First-principles data

[r²SCAN] Ti2SnO6 in C2/m: formation energy = -2.76 eV per atom
[r2SCAN+rVV10] YN in P63/mmc: formation energy = -1.91 eV per atom; vs measured: YN (fcc, Fm-3m): formation enthalpy = -71.5 kcal/mol (298 K)
[r2SCAN+U+rVV10] CuSiO3 in No. 51: magnetic moment = 0.00 μB per atom
[r2SCAN+rVV10] SiH in P-3m1: density = 1.49 g/cm³, energy above competing phases = 49 meV/atom, cohesive energy = 3.53 eV/atom
[r²SCAN] SrCaCl2F2 in No. 129: density = 3.55 g/cm³, energy above competing phases = 11 meV/atom, cohesive energy = 4.93 eV/atom
[r2SCAN+rVV10] Cd4TeSe2S(103) surface in No. 121: surface energy = 0.61 J/m²
[r2SCAN+U] V3MoO6 in Pna21: volume = 11.2 Å³ per atom
[r²SCAN] CuAlSeS in No. 24: bulk modulus = 80 GPa
[HSE06] orthorhombic perovskite ScVO3: calculated band gap = 2.71 eV
[r2SCAN+rVV10] Na2BaS2 in No. 164: volume = 26.7 Å³ per atom
[r²SCAN] CuMn5S8 in No. 216: shear modulus = 17 GPa, Young's modulus = 48 GPa
[HSE06] monoclinic NiWO4: calculated band gap = 3.95 eV; vs measured: band gap = 3.0 eV (monoclinic wolframite, powder, 300 K, optical absorption)
[r²SCAN] CrB-type ThRu: formation energy = -0.54 eV per atom; vs measured: formation enthalpy = -121.8 kJ/mol (orthorhombic, 298 K)
[r2SCAN+rVV10] PbTe2 in I4/mcm: density = 7.75 g/cm³, energy above competing phases = 50 meV/atom, cohesive energy = 2.98 eV/atom, states at Fermi level = 0.05 per eV per atom
[r²SCAN] MoCoSi in Pnma: magnetic moment = 0.30 μB per atom
[r²SCAN] ZrAgZn in No. 194: magnetic moment = 0.00 μB per atom